Computed values

In the lab, TiSb2 (I4/mcm) shows a volume of 21.51 Å³/atom (293 K, diffraction). Within r²SCAN, tetragonal titanium diantimonide (TiSb2) [No. 140] is found to have a volume of 21.7 Å³/atom. Within HSE, ZnTeO4 [P21/c] is found to have a volume of 11.3 Å³/atom. Ti2Ga5Ge [P4/mmm] was studied in r²SCAN, where its volume equals 15.5 Å³/atom. SrLa7Cr4Ru4O24 [Pm] was studied in r²SCAN, where its volume equals 12.1 Å³/atom. Within r²SCAN, tetragonal PbZr2O2 [No. 139] is found to have a volume of 16.3 Å³/atom. Within r²SCAN, tetragonal Sc4SiTe4 [No. 87] is found to have a volume of 25.8 Å³/atom. Within r²SCAN, monoclinic Ti2Se3S3 [No. 6] is found to have a volume of 20.8 Å³/atom. monoclinic Ag3Ru2Sb(SO4)6 [No. 5] was studied in r2SCAN+U, where its volume equals 13.3 Å³/atom. Within r²SCAN, Ca2Pd5Ga4 [Fmmm] is found to have a volume of 18.8 Å³/atom. Within r²SCAN, rhombohedral Cd4ZnS5 [No. 160] is found to have a volume of 24.1 Å³/atom. KNd2Co2Si2 [P4/nmm] was studied in r2SCAN+rVV10, where its volume equals 25.4 Å³/atom. In the lab, PbI2 (R-3m) shows a volume of 41.84 Å³/atom (diffraction). orthorhombic lead diiodide (PbI2) [No. 58] was studied in r2SCAN+rVV10, where its volume equals 43.7 Å³/atom. Within r²SCAN, tetragonal Cu3S2 [No. 113] is found to have a volume of 15.3 Å³/atom. Ti19GeS36 [P-3m1] was studied in r²SCAN, where its volume equals 19.9 Å³/atom. Within r²SCAN, hexagonal TaNb2N3 [No. 189] is found to have a volume of 11.4 Å³/atom. hexagonal Na2W6N9 [No. 189] was studied in r²SCAN, where its volume equals 11.2 Å³/atom.